First-principles data

GeSbTe₃ [P2₁/m]; r²SCAN+rVV10 (remark: doubtful); density of electronic states g(E) within roughly 0.2 eV on either side of the Fermi level: 0.534 states/eV per atom
Sc₈BiSbTe₆ [Fmm2], uniaxially strained by +1% along [010]; r²SCAN; cell volume per atom: 26.1 Å³ per atom
zinc-blende BP [F-43m]; GLLB-SC; orientationally averaged effective hole mass (harmonic average): 0.282 m_e
pre-perovskite lead titanate, external pressure of 15 GPa; GGA-PBEsol; orientationally averaged effective hole mass (harmonic average): 0.858 m_e
Sc₄Bi₂PSe [P4/mmm]; HISS; density of electronic states g(E) within roughly 0.2 eV on either side of the Fermi level: 0.224 states/eV per atom; polycrystalline shear modulus in the Voigt-Reuss-Hill approximation: 51.84 GPa; VRH-averaged elastic modulus E: 128.1 GPa; elastic stiffness constant C11: 180.3 GPa; elastic stiffness constant C12: 30.18 GPa; elastic stiffness constant C13: 31.58 GPa
alpha-tungsten carbide; BEEF-vdW; cell volume per atom: 10.6 Å³ per atom [experiment: volume = 10.38 Å³/atom (diffraction)]
Co3CuAl3 [R3m], -1.5% uniaxial strain along [0001]; PBEsol+DMFT; largest persistent d-electron local moment in the paramagnet: 1.016 μB; maximum instantaneous local moment of a d shell: 1.664 μB; QP mass enhancement: 2.242
Sc₃IrO₆ [R3̄], +0.5% (0001) biaxial strain; r²SCAN (remark: doubtful); effective mass of electrons: 2.52 m_e
IrNiZn₆ [Pmm2]; HSE06; computed E_gap: 0.00 eV
ZrMo₂O₈ (zirconium molybdate) [P3̄m1], uniaxially strained by +1% along [11̄00]; vdW-DF-C09; effective mass of electrons: 0.78 m_e
BeCu₂ZrS₄ [P1]; GGA-PBEsol; cell volume per atom: 17.1 Å³ per atom
Hg₇S₂Te₅ [R3m], external pressure of 0.5 GPa; r²SCAN; cell volume per atom: 32.4 Å³ per atom
NaO₂Cl [C2/c]; GGA-PBEsol; compression modulus: 24 GPa
AlBPSb [Pm], -3% (001) biaxial strain; SCAN; optical reflectance for 589 nm light: 33.36 %; index of refraction n for 589 nm light: 3.655; optical extinction coefficient at a wavelength of 589 nm: 0.521; index of refraction n for 193 nm light: 1.555; optical extinction coefficient at a wavelength of 193 nm: 2.845
CaScSeS [R3m]; GGA-PBEsol; cell volume per atom: 20.6 Å³ per atom
ZnCdHg₃S₂Te₃ [Pm], -0.5% (001) biaxial strain; r²SCAN; cell volume per atom: 29.8 Å³ per atom